DFT results

[r²SCAN] monoclinic OsDy3Si3 in No. 12: ΔE_f = -0.88 eV/atom
[r2SCAN (on a learned potential's structures, which DFT didn't relax again where its forces were small, with any size correction from that potential's own relaxations)] Ho2MgTiO6 in P21/c: interstitial H migration barrier along the lowest-energy path = 0.541 eV
[r²SCAN] monoclinic RuBe15O16 in No. 8: density ρ = 3.52 g/cm^3, signed distance to the hull of all other phases (positive above) = 158 meV atom⁻¹, cohesive energy E_c = 6.09 eV/atom
[r2SCAN+rVV10] monoclinic HfSe2S(101) slab in No. 11: E_surf = 0.36 J/m²
[the study of doping limits (r2SCAN, against HSE06's band edges)] monoclinic Sn9TiO20 in No. 12: n-type doping limit below the conduction band minimum = -1.59 eV, p-type pinning energy relative to the VBM = 0.89 eV
[r2SCAN+rVV10] monoclinic WSr3O6 in No. 14: net magnetization = 0.00 Bohr magnetons per atom
[r²SCAN] MgBe15Sn16P32 in P-4: density ρ = 3.92 g/cm^3, signed distance to the hull of all other phases (positive above) = 12 meV atom⁻¹, cohesive energy E_c = 3.71 eV/atom
[r²SCAN] tetragonal RuNiCaGe2 in No. 119: V/N = 17.1 Å³ per atom
[the study of a defect (r2SCAN, along one configuration coordinate)] hexagonal Mo3Zn2O8 in No. 186, copper substitutional on zinc: total Huang-Rhys (HR) factor of the defect centre = 12.3, room-temperature spectral width of the acceptor emission = 0.38 eV
[r²SCAN] orthorhombic AlCoLu in No. 38: average formation energy E_f for a vacancy set = 1.50 eV
[r²SCAN] Heusler Ni2LiGe: ΔE_f = -0.32 eV/atom
[RPBE] tetragonal Ru2TmSi2(001) slab in No. 139: H adsorption energy (RPBE) = -0.12 eV, N adsorption energy (RPBE) = -0.12 eV, RPBE adsorption energy of H relative to that of N = 0.008 eV
[r²SCAN] Cu2ZnSiS4 in Pmn21: density ρ = 4.04 g/cm^3, signed distance to the hull of all other phases (positive above) = -15 meV atom⁻¹, cohesive energy E_c = 3.90 eV/atom [observed: density = 3.968 g/cm³ (wurtz-stannite, 300 K, X-ray)]
[r²SCAN] orthorhombic TeSeO4 in No. 46: density ρ = 4.76 g/cm^3, signed distance to the hull of all other phases (positive above) = -11 meV atom⁻¹, cohesive energy E_c = 3.59 eV/atom [observed: TeSeO4 (Cc): density = 4.927 g/cm³ (X-ray diffraction)]
[HSE06 with spin-orbit coupling where it matters, at 300 K] tetragonal SnGa2MgN4 in No. 121: HSE06 density-of-states hole mass m_dh = 2.23 m_e
[HSE] orthorhombic ordered Cd0.75Zn0.25O in No. 31: computed minimum vertical gap between the valence and conduction bands = 1.31 eV, computed energy gap including spin-orbit interaction = 1.30 eV, density ρ = 6.42 g/cm^3, signed distance to the hull of all other phases (positive above) = 18 meV atom⁻¹ [observed: Cd0.75Zn0.25O (alloy, Fm-3m): optical gap = 2.8 eV]